Computed values

lanthanum strontium aluminate (I4mm, no. 107) / Boltzmann equation in r²SCAN / off-diagonal share of κ_lat at 300 K with the r2SCAN meta-GGA 4.00 % / lattice thermal conductivity anisotropy ratio κ_max/κ_min at 300 K (BTE, r2SCAN) 1.23 / minimum principal component of κph(300 K) from the BTE at the r²SCAN level 8.19 W/(m K) / mean phonon Γ/ω (r2SCAN, 300 K) 2.2 % / directionally averaged lattice thermal conductivity κL at 300 K from the r2SCAN phonon BTE 9.44 W/(m K); vs measured: SrLaAlO4 (I4/mmm): thermal conductivity = 6.1 W/(m K) (single crystal, Yb-doped laser crystal)
gamma-YPS (P21/c, no. 14) / Boltzmann equation in r²SCAN / off-diagonal share of κ_lat at 300 K with the r2SCAN meta-GGA 7.00 % / lattice thermal conductivity anisotropy ratio κ_max/κ_min at 300 K (BTE, r2SCAN) 1.25 / minimum principal component of κph(300 K) from the BTE at the r²SCAN level 5.25 W/(m K) / mean phonon Γ/ω (r2SCAN, 300 K) 1.8 % / directionally averaged lattice thermal conductivity κL at 300 K from the r2SCAN phonon BTE 5.85 W/(m K); vs measured: Y2Si2O7 (C2/m): thermal conductivity = 5.4 W/(m K) (295 K)
K2NaTlZn6O8 (P21, no. 4) / Boltzmann equation in r²SCAN / off-diagonal share of κ_lat at 300 K with the r2SCAN meta-GGA 45 % / lattice thermal conductivity anisotropy ratio κ_max/κ_min at 300 K (BTE, r2SCAN) 1.67 / minimum principal component of κph(300 K) from the BTE at the r²SCAN level 0.82 W/(m K) / mean phonon Γ/ω (r2SCAN, 300 K) 4.4 % / directionally averaged lattice thermal conductivity κL at 300 K from the r2SCAN phonon BTE 1.07 W/(m K)
M'-dysprosium orthotantalate / Boltzmann equation in r²SCAN / off-diagonal share of κ_lat at 300 K with the r2SCAN meta-GGA 4.00 % / lattice thermal conductivity anisotropy ratio κ_max/κ_min at 300 K (BTE, r2SCAN) 1.74 / minimum principal component of κph(300 K) from the BTE at the r²SCAN level 5.10 W/(m K) / mean phonon Γ/ω (r2SCAN, 300 K) 1.9 % / directionally averaged lattice thermal conductivity κL at 300 K from the r2SCAN phonon BTE 7.10 W/(m K)
CuCdAlS3 (Cm, no. 8) / Boltzmann equation in r²SCAN / off-diagonal share of κ_lat at 300 K with the r2SCAN meta-GGA 2.00 % / lattice thermal conductivity anisotropy ratio κ_max/κ_min at 300 K (BTE, r2SCAN) 1.43 / minimum principal component of κph(300 K) from the BTE at the r²SCAN level 4.84 W/(m K) / mean phonon Γ/ω (r2SCAN, 300 K) 3.1 % / directionally averaged lattice thermal conductivity κL at 300 K from the r2SCAN phonon BTE 5.73 W/(m K)
Mg2CdV2O8 (Cmce, no. 64) / Boltzmann equation in r²SCAN / off-diagonal share of κ_lat at 300 K with the r2SCAN meta-GGA 12 % / lattice thermal conductivity anisotropy ratio κ_max/κ_min at 300 K (BTE, r2SCAN) 1.21 / minimum principal component of κph(300 K) from the BTE at the r²SCAN level 3.73 W/(m K) / mean phonon Γ/ω (r2SCAN, 300 K) 2.4 % / directionally averaged lattice thermal conductivity κL at 300 K from the r2SCAN phonon BTE 4.08 W/(m K)
Pb4Sn2TaAsO13 (Pc, no. 7) / Boltzmann equation in r²SCAN / off-diagonal share of κ_lat at 300 K with the r2SCAN meta-GGA 54 % / lattice thermal conductivity anisotropy ratio κ_max/κ_min at 300 K (BTE, r2SCAN) 1.09 / minimum principal component of κph(300 K) from the BTE at the r²SCAN level 1.16 W/(m K) / mean phonon Γ/ω (r2SCAN, 300 K) 3.9 % / directionally averaged lattice thermal conductivity κL at 300 K from the r2SCAN phonon BTE 1.20 W/(m K)
BaGa4O7 (C2/c) / Boltzmann equation in r²SCAN / off-diagonal share of κ_lat at 300 K with the r2SCAN meta-GGA 8.00 % / lattice thermal conductivity anisotropy ratio κ_max/κ_min at 300 K (BTE, r2SCAN) 1.67 / minimum principal component of κph(300 K) from the BTE at the r²SCAN level 3.70 W/(m K) / mean phonon Γ/ω (r2SCAN, 300 K) 1.9 % / directionally averaged lattice thermal conductivity κL at 300 K from the r2SCAN phonon BTE 4.62 W/(m K)
Cu3Mg2SbO6 (R-3c, no. 167) / Boltzmann equation in r²SCAN / off-diagonal share of κ_lat at 300 K with the r2SCAN meta-GGA 3.00 % / lattice thermal conductivity anisotropy ratio κ_max/κ_min at 300 K (BTE, r2SCAN) 1.23 / minimum principal component of κph(300 K) from the BTE at the r²SCAN level 14.37 W/(m K) / mean phonon Γ/ω (r2SCAN, 300 K) 1.1 % / directionally averaged lattice thermal conductivity κL at 300 K from the r2SCAN phonon BTE 15.47 W/(m K)